Sc3N2 (P-3m1), +1.5% biaxial strain in the (0001) plane
functional: PET-OMat-S (machine-learned potential)
remark: without LO-TO splitting
top zone-centre optical mode: 513 cm⁻¹

Na2ZnSnSeTe3 (Cm, No. 8)
functional: MACE-MPA-0 (machine-learned potential)
remark: without LO-TO splitting
top zone-centre optical mode: 191 cm⁻¹

MnFe2Si (Fm-3m), +1.2% shear strain between [110] and [001]
functional: MACE-MPA-0 (machine-learned potential)
remark: without LO-TO splitting
top zone-centre optical mode: 308 cm⁻¹

CdInPSe (R3m, No. 160)
functional: PET-OMAD-S (machine-learned potential)
remark: without LO-TO splitting
top zone-centre optical mode: 301 cm⁻¹

post-perovskite MgGeO3, -1% biaxial strain in the (010) plane
functional: DFT (PBEsol)
remark: without LO-TO splitting
top zone-centre optical mode: 746 cm⁻¹
measured: unstrained MgGeO3 (R-3): highest zone-centre phonon = 722 cm⁻¹ (powder, Raman and infrared spectroscopy)

TiGeO4 (Pmn2_1, No. 31)
functional: DFT (PBEsol)
remark: without LO-TO splitting
top zone-centre optical mode: 805 cm⁻¹

Cu2In (Cmcm), +1.5% biaxial strain in the (001) plane
functional: hybrid DFT (HSE06)
remark: without LO-TO splitting
top zone-centre optical mode: 206 cm⁻¹

KMg2Cd2P3 (R-3m)
functional: MACE-MPA-0 (machine-learned potential)
remark: without LO-TO splitting
top zone-centre optical mode: 335 cm⁻¹